DFT results

an optimally tuned hybrid with spin-orbit coupling run on Ac3AgSiSe7 (P63, hexagonal) finished: calculated VBM–CBM gap = 2.97 eV
r²SCAN+rVV10 run on HgSn9Se18 (C2/m, monoclinic) finished: calculated VBM–CBM gap = 0.00 eV
HSE06 hybrid DFT run on Zn2NCl (Pna21) finished: calculated VBM–CBM gap = 3.60 eV [measured: band gap = 3.21 eV]
r2SCAN meta-GGA run on full-Heusler Ni2NbSn finished: calculated VBM–CBM gap = 0.00 eV [measured: band gap = 0 eV (a metal, no gap)]
DD-r²SCANH with spin-orbit coupling run on BaHSi2B2O8F (Cm, monoclinic) finished: calculated VBM–CBM gap = 9.55 eV
HSE06 hybrid DFT run on CuC2N3 (Cmcm) finished: calculated VBM–CBM gap = 3.40 eV
r²SCAN+rVV10 run on CaSe2 (Pa-3, cubic) finished: calculated VBM–CBM gap = 2.36 eV
r2SCAN meta-GGA run on Ni3GeSi5 (Imm2) finished: calculated VBM–CBM gap = 0.00 eV
HSE06 hybrid DFT run on hexagonal monocalcium aluminate finished: calculated VBM–CBM gap = 5.99 eV
r2SCAN meta-GGA run on Ni20InSn2B6 (Fm-3m, cubic) finished: calculated VBM–CBM gap = 0.00 eV
r2SCAN meta-GGA run on LiCr2N3 (P-3m1, trigonal) finished: calculated VBM–CBM gap = 0.00 eV
HSE06 hybrid DFT run on ordered Mg0.9375Cd0.0625O (R-3m, rhombohedral) finished: calculated VBM–CBM gap = 4.21 eV